tetragonal CuAl3 (space group P4/mmm, No. 123) by DFT-LDA -> volume 14.2 Å³/atom
monoclinic PdCrO2 (space group C2/m, No. 12), +2% isotropic strain within the (001) plane by DFT (PBEsol) -> volume 11.1 Å³/atom
trigonal Ti3W3Al2C4 (space group P3m1, No. 156) by MACE-MPA-0 (machine-learned potential) -> volume 12.3 Å³/atom
Pb2HfTiO6 (space group Pmm2), -2% uniaxial strain along [010] by SevenNet-l3i5 (machine-learned potential) -> volume 14.0 Å³/atom
orthorhombic Al4PAs3 (space group Pmm2, No. 25), +0.75% isotropic strain within the (001) plane by PET-MAD-S 1.6+D3(BJ) (machine-learned potential) -> volume 22.1 Å³/atom
In2AsSb (space group P4/mmm) by DFT (PBEsol) -> volume 25.2 Å³/atom
tetragonal Y2Ti2O5Te2 (space group I4/mmm, No. 139), 4 GPa by MACE-MPA-0 (machine-learned potential) -> volume 16.9 Å³/atom
LiNbO3-type manganese titanate, -1.5% isotropic strain within the (0001) plane by r2SCAN meta-GGA -> volume 10.5 Å³/atom; vs experiment: unstrained MnTiO3 (R-3): volume 10.89 Å³/atom (diffraction)
cubic Zr3N4 (zirconium(IV) nitride) (space group I-43d, No. 220) by PET-MAD-S 1.6+D3(BJ) (machine-learned potential) -> volume 15.4 Å³/atom
orthorhombic RuPtS4 (space group Cmmm, No. 65) by DFT (PBE) -> volume 18.3 Å³/atom
LaCuOS (space group P4/nmm), -1% biaxial strain in the (001) plane by PET-OMAD-S (machine-learned potential) -> volume 16.1 Å³/atom; vs experiment: unstrained LaCuOS (P4/nmm): volume 17.00 Å³/atom (diffraction)
trigonal Ge2As2Te5 (space group P-3m1, No. 164) by rVV10 -> volume 29.0 Å³/atom
fcc copper by r2SCAN meta-GGA -> volume 11.5 Å³/atom; vs experiment: volume 11.81 Å³/atom (diffraction)
ilmenite-type cadmium titanate by DFT (PBEsol) -> volume 11.8 Å³/atom; vs experiment: volume 11.85 Å³/atom (diffraction)
orthorhombic PdHg2Zn (space group Pmm2, No. 25) by DFT (PBEsol) -> volume 17.5 Å³/atom
EuGa2S2Se2 (space group Pm), +1.5% biaxial strain in the (001) plane by DFT (PBE) -> volume 25.9 Å³/atom